With r2SCAN, we obtain for Zr2Ti2NbN5 [#12] (under biaxial strain of -1% in the (001) plane) a density of states within about 0.2 eV of the Fermi level of 0.376 states/eV per atom, an energy relative to the unstrained cell of 3.786 meV/atom and a mean in-plane stress, positive in tension of -5.430 GPa. With LDA (VWN)+U, we obtain for BaFe2HfO6 [#146] a net moment of 0.00 μB/atom. Calculations on BaSrRu2O6 [Imm2] with WC yield a net moment of 0.32 μB/atom. Calculations on Mg6SnO7 [#166] with PBEsol yield a volume of 10.2 Å³/atom. With WC, we obtain for CaBe2Ge2-type SrPt2As2 (under biaxial strain of -0.8% in the (100) plane) a density of states within about 0.2 eV of the Fermi level of 0.558 states/eV per atom. With PBEsol, we obtain for CoFe [Cmmm] (+4.5% uniaxial strain along [100], other dimensions held) (remark: doubtful) an energy relative to the unstrained cell of 16.26 meV/atom. Calculations on PbSi5 [#156] with RPBE yield a volume of 23.9 Å³/atom. Calculations on manganese telluride [#194] with PBEsol yield a volume of 21.5 Å³/atom. As measured, MnTe (P63/mmc) has a volume of 24.89 Å³/atom (diffraction). Calculations on Ga4Al3PAs6 [#160] (pressurized to 6 GPa) with PBEsol yield a volume of 20.9 Å³/atom. With r2SCAN+rVV10, we obtain for TiPt2Se6 [#164] (remark: doubtful: it includes the strain energy of another functional's geometry) an energy of formation of -0.71 eV/atom. With PBE0@PBE, we obtain for InGa3Se3S [P3m1] (+2.25% biaxial strain in the (0001) plane, other dimensions held) a calculated band gap of 1.56 eV. Calculations on HfTa2Nb2N5 [#160] with PBE (remark: doubtful) yield a density of states within about 0.2 eV of the Fermi level of 0.449 states/eV per atom.